DFT results

DFT-LDA predicts that monoclinic TiZrSe$_4$ (space group P2/m) ((100) in-plane biaxial strain of +0.5%) has a density of states within about 0.2 eV of the Fermi energy of 0.219 states/eV per atom, an elastic strain energy of 0.468 meV/atom and an average in-plane stress (tensile positive) of 0.692 GPa. DFT (PBEsol) gives orthorhombic Mo$_3$VP$_4$ (space group Pmm2) (under uniaxial strain of +3% in the [001] direction) a density of states within about 0.2 eV of the Fermi energy of 0.574 states/eV per atom. DFT (PBE) predicts that orthorhombic Ti$_2$TaC$_3$ (space group Immm) has a density of states within about 0.2 eV of the Fermi energy of 0.273 states/eV per atom, an intraband plasma frequency ω$_p$ (isotropic average) of 5.442 eV and an orientation-averaged ρλ product of 11.01 10⁻¹⁶ Ω m². WC predicts that Pd5B (space group I4/mmm) has a density of states within about 0.2 eV of the Fermi energy of 0.711 states/eV per atom. LAK predicts that tetragonal Pd$_6$PtFe (space group P4/mmm) (lattice parameters set to FePtNi$_6$ values) has a density of states within about 0.2 eV of the Fermi energy of 0.656 states/eV per atom, a spin polarisation of the electronic states near the Fermi level of -38.44 % and a largest single-site spin moment (m$_{max}$) of 3.249 μB. r2SCAN meta-GGA predicts that tetragonal GaRuBi$_2$O$_6$ (space group P4/mmm) (at 8 GPa) has a density of states within about 0.2 eV of the Fermi energy of 0.218 states/eV per atom, a spin polarisation of the electronic states near the Fermi level of -60.83 % and a largest single-site spin moment (m$_{max}$) of 0.719 μB. In the lab, Sn (Fd-3m) shows a C11 of 69.1 GPa (α (diamond cubic)), a C12 of 29.3 GPa (inelastic neutron scattering) and a C44 of 32 GPa (inelastic neutron scattering data). In the lab, Sn (I41/amd) shows a shear modulus of 20 GPa. In the lab, Sn (body-centred tetragonal, I41/amd) shows a Young's modulus of 55 GPa. DFT (PBEsol) predicts that alpha-Sn (space group Fd$\bar{3}$m) has a density of states within about 0.2 eV of the Fermi energy of 0.068 states/eV per atom, a Voigt–Reuss–Hill shear modulus of 22.06 GPa, a Young's modulus (Voigt–Reuss–Hill average) of 56.31 GPa, an elastic modulus C$_{11}$ of 62.39 GPa, an elastic modulus C$_{12}$ of 31.73 GPa and an elastic modulus C$_{44}$ of 28.15 GPa. TPSS gives TaPbS2 (space group P63/mmc) (remark: doubtful) a density of states within about 0.2 eV of the Fermi energy of 0.359 states/eV per atom.